Simulation summary

AsNbPRb$_{2}$ (space group Immm) by DFT (PBE) → theoretical electronic band gap 0.00 eV
hcp silver (space group P6$_{3}$/mmc), -1% biaxial strain in the (0001) plane by PET-OMat-S (machine-learned potential) → lowest zone-center optical phonon frequency (negative if imaginary) 65.32 cm^-1
ordered Cd$_{0.25}$Zn$_{0.75}$S (space group P3m1) by DFT (PBEsol) → E$_{form}$ -0.76 eV atom⁻¹
spinel CdCr2Se4 (space group Fd-3m), +2% uniaxial strain along [111] by r2SCAN meta-GGA → magnetization M 0.86 μB per atom; vs experiment: unstrained CdCr2Se4 (Fd-3m): saturation moment per atom 0.857 μB (extrapolated to 0 K)
rutile vanadium dioxide (space group P4$_{2}$/mnm), -3.6% uniaxial strain along [001] by DFT-LDA → magnetization M 0.00 μB per atom
RuCoPdSi6 (space group I4mm) by DFT (PBE) → mass density 5.461 g/cc, average nearest-neighbour interatomic distance 2.383 angstrom, length of lattice vector a 3.836 angstrom, c-axis length 17.97 angstrom, ⟨d$_{NN}$⟩ (Pd site, 8-fold coordination) 2.522 angstrom
tin monoxide (space group Cmce), started as Cmc21 by MACE-MPA-0 (machine-learned potential) (remark: doubtful: it includes the strain energy of another functional's geometry) → E$_{form}$ -1.28 eV atom⁻¹; vs experiment: SnO (romarchite, P4/nmm): formation enthalpy -285.8 kJ/mol
C$_{5}$Si$_{3}$ (space group P3m1), at 2 GPa by DFT (PBEsol) → density of states within about 0.2 eV of the Fermi energy 0.182 states/eV per atom
m-hafnium oxide by DFT (PBE) → average volume per atom 11.8 A^3/atom; vs experiment: volume 11.53 Å³/atom (diffraction)
KLaNb2O6 (space group P4/mmm) by SevenNet-l3i5 (machine-learned potential) → average volume per atom 13.6 A^3/atom
Hf$_{2}$S$_{8}$TiZr, sheet by LAK → E$_{vac}$ − E$_{CBM}$ 5.61 eV
AgCuIn2 (space group Pmm2), at 8 GPa by r2SCAN meta-GGA → density of states within about 0.2 eV of the Fermi energy 0.247 states/eV per atom, avg. Fermi velocity v$_{F}$ 9.983 10⁵ m/s
O$_{8}$RhSr$_{4}$Ta (space group C2/m) by r2SCAN meta-GGA → E$_{form}$ -2.83 eV atom⁻¹
GaInO$_{6}$Sc$_{2}$ (space group R3), -3% uniaxial strain along [0001] by DFT (PBEsol) → length of lattice vector a 5.304 angstrom, c-axis length 13.73 angstrom, mass density 5.516 g/cc, average nearest-neighbour interatomic distance 2.011 angstrom, minimum distance from O to its nearest neighbors 1.956 angstrom, largest O–ligand distance in the first coordination shell 2.259 angstrom
Al$_{2}$Au$_{3}$GaTe$_{6}$ (space group Cm) by revPBE → average volume per atom 33.2 A^3/atom
MoNbSe$_{8}$Ta$_{2}$ (space group P3m1) by r2SCAN meta-GGA (remark: doubtful) → density of states within about 0.4 eV of the Fermi energy 0.496 states/eV per atom